Task: estimate the r2SCAN+rVV10 result for SrCuP in P63/mmc.
Answer: net moment 0.0 μB/atom

Q: What does the study of doping limits (r2SCAN, against HSE06's band edges) give for orthorhombic In2BeO4 in Pnma?
A: The p-type doping limit above the valence-band top is 0.84 eV and the n-type doping limit below the conduction-band bottom is -0.92 eV.

Q: What does r2SCAN+rVV10 give for orthorhombic Sr4GeTe2 in Pbam?
A: The volume is 38 Å³/atom.

Task: estimate the r2SCAN meta-GGA result for tetragonal AlPd2 in I4/mmm.
Answer: volume 14 Å³/atom

Task: estimate the r2SCAN meta-GGA result for orthorhombic AlLi3As2 in Cmce.
Answer: net moment 0.0 μB/atom

Task: estimate the r2SCAN meta-GGA result for monoclinic Ge5TeSe4 in C2/m.
Answer: calculated band gap 0.2 eV

Q: What does r2SCAN meta-GGA give for Pt3Ge2 in Ibam?
A: The volume is 17 Å³/atom.
Experimentally, Pt3Ge2 (Pnma) has a volume of 15.83 Å³/atom (diffraction).

Q: What does HSE06+D3 give for ScClF2 in Cmcm?
A: The calculated least direct gap is 5.65 eV and the density is 2.89 g/cm³.